formula; space group; system; method; remark; result; measured
SnSi4C5; P3m1; +2.25% shear strain between [1-100] and [11-20]; GGA-PBE; -; "nearest-neighbor distance averaged over all atoms 1.909 angstrom; shortest C–neighbor distance in the first coordination shell 1.850 angstrom; distance from carbon to the furthest atom in its first coordination sphere 2.067 angstrom"; -
ordered SnHf0.5Ti0.5O3; Amm2; -; GGA-PBEsol; -; mean atomic volume 13 Å³/atom; -
PbHgSe2; P3m1; -; PET-OMat-S (machine-learned potential); -; formation energy per atom -0.3 eV per atom; -
VTi3O8; Cm; under biaxial strain of -1% in the (001) plane; GGA-PBE; doubtful; "N(E) within ~0.4 eV of EF 0.241 states/eV per atom; spin polarisation near the Fermi level 91.24 %"; -
PdK2As2; Cmcm; -; GGA-PBE; -; formation energy per atom -0.5 eV per atom; -
NiKCs2F6; Fm-3m; -; r²SCAN; -; magnetization M 0.3 μB/atom; -
MoWO6; P4mm; +2.4% biaxial strain in the (110) plane; GLLB-SC; doubtful: the cells may differ in a second way, such as a distortion that only some of them made, so their differences needn't come from the stated change; average electron effective mass 0.39 m0; -
famatinite (Cu3SbS4); -; under biaxial strain of -1.5% in the (100) plane; PET-OMat-S (machine-learned potential); -; mean atomic volume 20 Å³/atom; unstrained Cu3SbS4 (I-42m): volume = 19.55 Å³/atom (diffraction)